DFT results

As measured, SiC (phase not stated) has a bulk modulus of 226 GPa (ceramic, ultrasonic pulse-echo). r2SCAN meta-GGA predicts that orthorhombic silicon carbide (SiC) (Pbca, orthorhombic) has a B0 of 224 GPa.

r2SCAN meta-GGA gives a (101) slab of tetragonal ordered Ca2Ge0.5Si0.5 (P4/mmm, tetragonal) an Ead (intact NH3, r2SCAN) of -0.76 eV.

r2SCAN meta-GGA gives rhombohedral As3Pt2 (R-3c, rhombohedral) an atomic volume of 19.1 Å3/atom.

r2SCAN meta-GGA gives GdAg7ZnSn3Te4Se8 (P1) (remark: the magnetic order is undecided) a magnetic moment per atom of 0.29 Bohr magnetons per atom.

the RPA on parting layers (on PBEsol's orbitals, with r2SCAN+rVV10's spacing and relaxation) predicts that PbS (Cmcm) has an exfoliation energy per unit area at the RPA level of 27.4 meV Å⁻².

r2SCAN meta-GGA predicts that tetragonal GePd8 (I4/mmm, tetragonal) has a mass density of 11.49 g/cm3, a decomposition energy ΔEd (compound minus competing phases) of 43 meV atom⁻¹, a cohesive energy per atom of 4.23 eV/atom and a D(EF) of 1.17 per eV per atom.

r2SCAN meta-GGA predicts that LiCdBeGaO4 (Pc) has a mass density of 5.08 g/cm3, a decomposition energy ΔEd (compound minus competing phases) of 47 meV atom⁻¹ and a cohesive energy per atom of 4.68 eV/atom.

r2SCAN meta-GGA predicts that monoclinic Te20Zr19 (Pm, monoclinic) has a mass density of 7.30 g/cm3, a decomposition energy ΔEd (compound minus competing phases) of 33 meV atom⁻¹, a cohesive energy per atom of 4.95 eV/atom and a D(EF) of 0.24 per eV per atom.

HSE06 hybrid DFT gives tetragonal Ba4O12Sr3 (I4/mmm, tetragonal) an atomic volume of 16.4 Å3/atom.

In experiments on Sb2O3 (Pccn), the band gap is 3.32 eV (powder, UV-Vis diffuse reflectance). HSE06 hybrid DFT predicts that orthorhombic antimony trioxide (Pccn, orthorhombic) has a calculated lowest direct bandgap of 2.91 eV.

r2SCAN+rVV10 gives a (001) slab of monoclinic AlBeNaTe3 (C2/c, monoclinic) a VBM depth below vacuum of 5.48 eV.

r2SCAN+rVV10 predicts that trigonal C9GeSi8 (P3m1, trigonal) has a magnetic moment per atom of 0.00 Bohr magnetons per atom.

r2SCAN+rVV10 predicts that monoclinic Bi2Ca5I4 (P2/m, monoclinic) has a mass density of 4.57 g/cm3, a decomposition energy ΔEd (compound minus competing phases) of 50 meV atom⁻¹ and a cohesive energy per atom of 3.47 eV/atom.

r2SCAN+rVV10 predicts that monoclinic BeCs2I4 (P21/m, monoclinic) has a B0 of 11 GPa.

Experiment gives TlGaTe2 (I4/mcm) a band gap of 0.84 eV (thermal gap from electrical transport). HSE06 hybrid DFT predicts that tetragonal thallium gallium telluride (TlGaTe2) (I4/mcm, tetragonal) has a calculated energy band gap of 0.92 eV.

r2SCAN meta-GGA gives a (11-20) slab of rhombohedral B31CGeN31 (R3m, rhombohedral) an E_surf of 2.78 J/m².

r2SCAN meta-GGA predicts that a neutral nickel-site vacancy in tetragonal Ni2Zn3 (I4/mmm, tetragonal) has a change in net magnetic moment per vacancy of 0.00 Bohr magnetons.

Experiment gives SiS2 (Ibam) a formation enthalpy of -0.8658 eV/atom (298 K). HSE06+D3 gives tetragonal silicon disulfide (SiS2) (P42/nmc, tetragonal) a formation energy per atom of -0.70 eV/atom.

r2SCAN meta-GGA gives trigonal Co2SbZn (P-3m1, trigonal) a maximum local magnetic moment of 2.06 Bohr magnetons, a spontaneous magnetization of 0.00 T, a Fermi-level spin polarization magnitude of 0.00 % and an E(lowest non-FM order) − E(FM) of -8 meV per magnetic atom.

r2SCAN meta-GGA gives rhombohedral Mg24Pt16Zn9 (R3m, rhombohedral) an atomic volume of 17.0 Å3/atom.

r2SCAN meta-GGA gives Ti2CoBeAl2 (Cmcm) a formation energy per atom of -0.38 eV/atom.

r2SCAN meta-GGA predicts that a (11-1) slab of monoclinic Ni3Pt7 (C2/m, monoclinic) has an E_surf of 2.01 J/m².

r2SCAN+rVV10 gives Na3VSe4 (Pnma) a magnetic moment per atom of 0.00 Bohr magnetons per atom.

r2SCAN meta-GGA gives tetragonal AlFeRuTa (P4/nmm, tetragonal) a magnetic moment per atom of 0.00 Bohr magnetons per atom.

an optimally tuned hybrid (PBE-based) predicts that tetragonal In2Se4Te (I4/m, tetragonal) has a tuned short-range exact-exchange mixing parameter of 22.7 % and a mean-square spread of the Wannier orbital chosen for optimal tuning of 3.95 Å².

r2SCAN+rVV10 predicts that a (0001) slab of WC-type hafnium monosulfide has a workfunction of 5.09 eV.

r2SCAN meta-GGA predicts that YBiSc2(BO3)4 (P1) has a formation energy per atom of -2.95 eV/atom.

HSE06, with the vacuum from r2SCAN+rVV10 predicts that a (010) slab of wolframite-type nickel molybdate (P2/c, monoclinic) has an electron affinity χ of the lowest-energy surface calculated with HSE06 of 4.06 eV.

r2SCAN meta-GGA gives hexagonal BCa2O3SbSr (P63/mmc, hexagonal) a magnetic moment per atom of 0.00 Bohr magnetons per atom.

r2SCAN meta-GGA gives cubic C16Ta15 (Im-3m, cubic) a formation energy per atom of -0.59 eV/atom.

r2SCAN meta-GGA gives a (01-12) slab of rhombohedral Al3Hf2Mn (R-3m, rhombohedral) an E_surf of 2.10 J/m².

In experiments on CuAlTe2 (I-42d), the density is 5.47 g/cm³ (chalcopyrite, 298 K). r2SCAN+rVV10 gives CuAlTe2 (I-42d) a mass density of 5.31 g/cm3 and a cohesive energy per atom of 3.62 eV/atom.